Calculated properties

r2SCAN+D3(BJ) run on AuSb2F12 (P-1, #2), neutral interstitial copper atom (Cu_i), 30-atom supercell finished: largest shift of a host atom = 0.726 Å
HSE12 run on (110)-oriented Ti4VPd3 surface (P4/mmm, #123), t_film = 8.1 Å finished: work function = 4.13 eV
PBEsol run on Hf5ZrRu6 (Cmmm, #65) finished: density of states within about 0.4 eV of the Fermi level = 0.299 states/eV per atom, shear modulus (Hill average) = 100.5 GPa, Young's modulus (Hill average) = 260.1 GPa, Poisson's ratio (Hill average) = 0.294, longitudinal speed of sound in a polycrystal = 5.097 km/s, transverse speed of sound in a polycrystal = 2.751 km/s
PBEsol run on (010)-oriented Ti5CrN6 surface (C2/m, #12), t_film = 8.9 Å (remark: not the ground state) finished: surface energy = 2.84 J/m²
r²SCAN run on PtNiCuAl (Pmmm, #47), neutral copper vacancy defect (VCu), supercell size: 32 atoms, reference: pure elements finished: formation energy = 1.46 eV
BEEF-vdW run on Ni5Cu3In4 (P3m1, #156), substitutional cadmium on the indium site (CdIn) (next to 3 Cu, 3 In and 8 Ni), substitution level 1/12 (remark: doubtful: it includes the strain energy of another functional's geometry) finished: substitution energy = 0.31 eV
r²SCAN run on GaS (R-3m), Co substituting for S, 1 in 14 finished: calculated widest gap near the Fermi level = 0.472 eV, calculated gap between filled and empty levels = 0.000 eV [experiment: GaS (3-layer polytype, R-3m): band gap 2.55 eV (film, room-temperature photoluminescence)]
r²SCAN run on Ir3Ni (P-6m2), (11-20) surface, 4.0 Å film finished: density of states within about 0.2 eV of the Fermi level = 1.663 states/eV per atom
PBEsol run on (10-11)-oriented Pt7Ag6 surface (R-3m, #166), t_film = 13.5 Å finished: work function = 4.88 eV
MACE-MPA-0 (machine-learned potential) run on NaBe4As3 (R-3m, #166), neutral arsenic vacancy defect (VAs) (8-fold site), supercell size: 32 atoms, reference: pure elements finished: formation energy = 1.58 eV
optB88-vdW run on Ta2WSi2 (P4/mbm) finished: density of states within about 0.2 eV of the Fermi level = 0.521 states/eV per atom
r2SCAN0 run on diindium pentatelluride(I) (Cc, #9), substitutional tin on the tellurium site (SnTe) (site 1 of 5), 5% Sn doping finished: calculated widest gap near the Fermi level = 1.619 eV, calculated gap between filled and empty levels = 1.619 eV